Simulation summary

r2SCAN+D3(BJ)-ATM run on CuNaSe (Cmcm), at 6 GPa finished: calculated energy gap = 1.53 eV
HSE06 run on Al4HfSc (F-43m) finished: bulk modulus K = 109 GPa
PET-OMAD-S (machine-learned potential) run on MoPd5 (P-62m) (remark: without LO-TO splitting) finished: ω_max(Γ) = 232 1/cm
MACE-MPA-0 (machine-learned potential) run on V2LaBaO5 (P4/mmm) finished: c44 = 38.78 GPa, Poisson's ratio (Hill) = 0.332, speed of sound (longitudinal, polycrystalline) = 5.436 km s⁻¹, polycrystalline transverse sound velocity = 2.729 km s⁻¹, θD from elastic constants = 375.7 K
Stillinger-Weber (force field) run on ordered Cd0.75Zn0.25Se (R3m), at 4 GPa (remark: without LO-TO splitting) finished: ω_max(Γ) = 332 1/cm
PBEsol run on CaSrNI (P-3m1), -1.5% biaxial strain in the (0001) plane finished: static k value = 15.0
r2SCAN run on c-boron nitride, -1.2% uniaxial strain along [001] finished: cell volume per atom = 5.9 Å³/atom [observed: unstrained BN (F-43m): volume = 5.91 Å³/atom (diffraction)]
r2SCAN run on GaAlIn4N4Sb2 (P1) finished: DOS within ~0.4 eV of EF = 0.201 states/eV per atom